{"formula": "ordered YSc0.5In0.5N2", "sg": "R3m", "xc": "DFT (LDA)", "theoretical E_gap [eV]": 0.74}
{"formula": "KSbN2O8", "sg": "R-3", "xc": "HSE06@PBE", "theoretical E_gap [eV]": 3.91}
{"formula": "ordered Hf0.4Zr0.6O2", "sg": "R-3m", "case": "(0001) biaxial strain, ε = +1%", "xc": "DFT-PBEsol", "theoretical E_gap [eV]": 3.39}
{"formula": "bismuth sulfide", "case": "freestanding sheet, uniaxial ε = +6% along the shortest lattice translation", "xc": "HSE06@PBE", "theoretical E_gap [eV]": 1.28}
{"formula": "ReTiMo2Te8", "sg": "Pmm2", "case": "under +2.25% shear between [100] and [010]", "xc": "rVV10", "theoretical E_gap [eV]": 0.00}
{"formula": "ordered W0.5Mo0.5Ge0.5Si1.5", "sg": "Amm2", "case": "ε_[010] = -1.5%, uniaxial", "xc": "DFT-PBE", "theoretical E_gap [eV]": 0.00}
{"formula": "AlB5N6", "sg": "P-6m2", "xc": "HSEsol", "theoretical E_gap [eV]": 4.65}
{"formula": "PtSSe", "sg": "P3m1", "xc": "optB88-vdW", "theoretical E_gap [eV]": 0.00}
{"formula": "ordered Mg0.5Zn0.5O", "sg": "Pmc2_1", "xc": "DFT (LDA)", "theoretical E_gap [eV]": 2.06, "measured": "Mg0.5Zn0.5O (alloy, P63mc): band gap 4.5 eV (film)"}
{"formula": "BaSrZr2O6", "sg": "Amm2", "xc": "HSEsol", "theoretical E_gap [eV]": 4.74}
{"formula": "cubic lead titanate", "case": "initialized in Pm-3m symmetry", "xc": "WC", "theoretical E_gap [eV]": 1.51}
{"formula": "ordered W0.5Mo0.5S2", "case": "freestanding sheet", "xc": "DFT-PBE", "theoretical E_gap [eV]": 1.70}
{"formula": "ordered Ge2.5Sn0.5N4", "sg": "Pm", "case": "(100) biaxial strain, ε = +1%", "xc": "DFT-r2SCAN", "theoretical E_gap [eV]": 1.96}
{"formula": "hexagonal lithium antimonide", "xc": "DFT-r2SCAN", "theoretical E_gap [eV]": 0.81, "measured": "band gap 1.0 eV (hexagonal, n-type photocathode)"}
{"formula": "Ga2GeSiO7", "sg": "Cm", "case": "at the lattice parameters of In2GeSiO7", "xc": "PBEsol0", "theoretical E_gap [eV]": 3.64}
{"formula": "cubic perovskite cesium lead bromide", "xc": "GW (G0W0 from PBE)", "theoretical E_gap [eV]": 2.37}
{"formula": "ordered Hf0.5Zr0.5Se2", "sg": "P2_1/m", "xc": "DFT-r2SCAN", "theoretical E_gap [eV]": 0.80}
{"formula": "orthorhombic germanium monosulfide", "sg": "Pnma", "case": "(100) biaxial strain, ε = -2.4%", "xc": "HSE06@PBE", "theoretical E_gap [eV]": 0.94, "measured": "unstrained GeS (orthorhombic, Pnma): band gap 1.65 eV (direct)"}
{"formula": "KSn2NF2", "sg": "P-6m2", "case": "external pressure of 2 GPa", "xc": "DFT-PBEsol", "theoretical E_gap [eV]": 0.22}
{"formula": "zinc-blende SnC", "sg": "F-43m", "xc": "DFT-HSE06", "theoretical E_gap [eV]": 1.45}
{"formula": "SnGe3Si2N8", "sg": "Pm", "case": "+1% biaxial strain in the (010) plane", "xc": "DFT (LDA)", "theoretical E_gap [eV]": 1.72}
{"formula": "Cd5ZnO6", "sg": "P-3m1", "xc": "DFT-HSE06", "theoretical E_gap [eV]": 1.02, "measured": "Cd5ZnO6 (alloy, Fm-3m): optical gap 2.88 eV (film, optical absorption)"}
{"formula": "graphite (carbon)", "sg": "P6_3/mmc", "case": "(0001) biaxial strain, ε∥ = -2.4%, ε⊥ = 0", "xc": "GFN1-xTB (tight binding)", "theoretical E_gap [eV]": 0.00, "measured": "unstrained C (graphite, P63/mmc): band gap 0.0 eV (0 K)"}
{"formula": "Sn2S3Se", "case": "sheet", "xc": "DFT-PBE", "theoretical E_gap [eV]": 1.11}